Computed values

[PBEsol+DMFT at 600 K with a fixed double counting] ThFe₂GeC (Cmcm), double counting: fixed, bands: pbesol, kelvin: 600: proportion of states on the magnetic ions at the poorer edge of the DMFT band gap, defined as 0 if the gap is absent or set by a broad band = 0.00 %
[DFT (r2SCAN)] RbNdTa₂O₆ (P1̄): mean atomic volume = 16.6 Å³ per atom
[r²SCAN, by a search for non-collinear orders] MgNiFeRuO₆ (R3): net magnetic moment (non-collinear calculation) = 1.87 μB per formula unit
[r²SCAN+U] LaVO₃ (Pnma): mean atomic volume = 12.1 Å³ per atom; vs measured: volume = 12.08 Å³/atom (diffraction)
[DFT (r2SCAN)] MgInN (P4/nmm): heat of formation = -0.51 eV atom⁻¹
[r²SCAN with spin-orbit coupling, self-consistent] MoMn₄OsZn₂C (Pmmm): self-consistent r2SCAN magnetocrystalline anisotropy constant K = 5.25 MJ/m³, self-consistent r2SCAN magnetic anisotropy energy per magnetic atom = 0.895 meV
[r²SCAN+rVV10] Sn2IrO6 (Pmn21): mean atomic volume = 11.5 Å³ per atom
[DFT (r2SCAN)] TiNb3B8 (P6/mmm), (10-11) surface: work function = 4.15 eV